Y₂ScCu₂AgO₆ in C2 | DFT (r2SCAN) | density: 5.177 g/cm³ | mean distance to the nearest neighbour: 1.966 Å | lattice constant a: 5.940 Å | lattice constant b: 10.23 Å | lattice constant c: 6.180 Å | β of the conventional cell: 109.0 °
PdPt5Ag2 in Immm, -0.8% uniaxial strain along [001] | DFT (PBEsol) | volume: 15.2 Å³ per atom
WTi₃SSe₇ in P3m1 | r²SCAN+D3(BJ) | density: 5.903 g/cm³ | mean distance to the nearest neighbour: 2.529 Å | lattice constant a: 3.409 Å | lattice constant c: 25.50 Å | mean distance from the Ti site to its 6 nearest neighbours: 2.532 Å
ZrAuLi in I4mm, with the lattice vectors of ZrAuCu | hybrid DFT (HSE06) | mean Fermi velocity: 2.344 10⁵ m/s
InAlS3 in Cc | hybrid DFT (HSE06) | density: 3.205 g/cm³ | mean distance to the nearest neighbour: 2.266 Å | lattice constant a: 6.622 Å | lattice constant b: 11.86 Å | lattice constant c: 6.475 Å | β of the conventional cell: 104.1 °
wolframite-type MgWO₄ in P2/c | r²SCAN+D3(BJ) | volume: 10.8 Å³ per atom [experimental value: volume = 11.00 Å³/atom (diffraction)]
ordered Ge₂.₅Si₀.₅N₄ in F4̄3m, (111) in-plane biaxial strain of -0.75% | DFT (PBEsol) | lowest optical phonon at the zone centre (negative if imaginary): 145.3 cm⁻¹ | mean lattice thermal conductivity at 300 K: 50.55 W/(m K) | lattice thermal conductivity across the c axis at 300 K: 50.39 W/(m K) | lattice thermal conductivity along the c axis at 300 K: 50.87 W/(m K) | mean lattice thermal conductivity at 300 K with a single isotope of each element: 53.56 W/(m K)
Mg2CdTeO6 in R3 | r²SCAN-L (remark: doubtful) | hole mass (harmonic mean over directions): 2.052 m_e
MoSbAs in C2/m | PBEsol+DMFT | largest lasting moment of a d shell in the paramagnet: 0.121 μB | largest instantaneous moment of a d shell: 1.775 μB | mass enhancement of the quasiparticles: 1.114
Be₃CdTe₄ in P4̄3m, with the lattice vectors of Be₃ZnTe₄ | PET-OMAD-S (machine-learned potential) | lowest optical phonon at the zone centre (negative if imaginary): 55.96 cm⁻¹
Cs₂YbCl₄ in I4/mmm, pressure: 4.5 GPa | DFT (PBEsol) | lowest optical phonon at the zone centre (negative if imaginary): 47.34 cm⁻¹
ordered GeSe₀.₈Te₀.₂ in I4/mmm | PET-MAD-S 1.6 (machine-learned potential) | energy of formation: -0.10 eV per atom
Mg₂BeS₃ in Cc, +1.5% shear, axes [010] and [001] | DFT (PBEsol) | lowest optical phonon at the zone centre (negative if imaginary): 91.80 cm⁻¹ | mean electronic relative permittivity: 4.601 | long-wavelength refractive index (mean over directions): 2.145
VRu₂ in Immm, with the lattice vectors of VNi₂ | DFT (r2SCAN) (remark: without LO-TO splitting) | top optical phonon: 347 cm⁻¹
Li2HgI4 in P-42m | DFT (PBEsol) | long-wavelength refractive index (mean over directions): 2.129
Hf3ZrPd6Ag2 in I4mm | DFT (PBEsol) | bulk modulus: 167 GPa
Ba₂BO₃Cl in P3̄m1 | DFT (PBEsol) | bulk modulus: 54 GPa
MgCd4Hg3S8 in P3m1 | r²SCAN+D3(BJ) | volume: 24.9 Å³ per atom
ordered AuAlSe₁.₅Te₀.₅ in C2, pressure: 4 GPa | PET-OMAD-S (machine-learned potential) | volume: 22.2 Å³ per atom
MgScInGa in Pmmm | PET-OMat-S (machine-learned potential) | lowest optical phonon at the zone centre (negative if imaginary): 107.8 cm⁻¹
CaThF₆ in Fm3̄m | DFT (PBEsol) | shear modulus (Hill average): 20.35 GPa | Young's modulus (Hill average): 54.24 GPa | elastic constant C11: 141.7 GPa | elastic constant C12: 10.20 GPa | elastic constant C44: 6.67 GPa
Zr₂CN in I4₁/amd | hybrid DFT (HSE06) | volume: 12.4 Å³ per atom
TaCu₂ in Fmmm | TM (remark: doubtful: the cell isn't fully relaxed) | density of states within about 0.4 eV of the Fermi level: 0.741 states/eV per atom
RbBrCl₂ in R3̄m | HISS | theoretical smallest direct gap: 4.741 eV | hole mass (harmonic mean over directions): 2.153 m_e | shear modulus (Hill average): 4.63 GPa | Young's modulus (Hill average): 12.21 GPa | elastic constant C11: 16.18 GPa | elastic constant C12: 9.68 GPa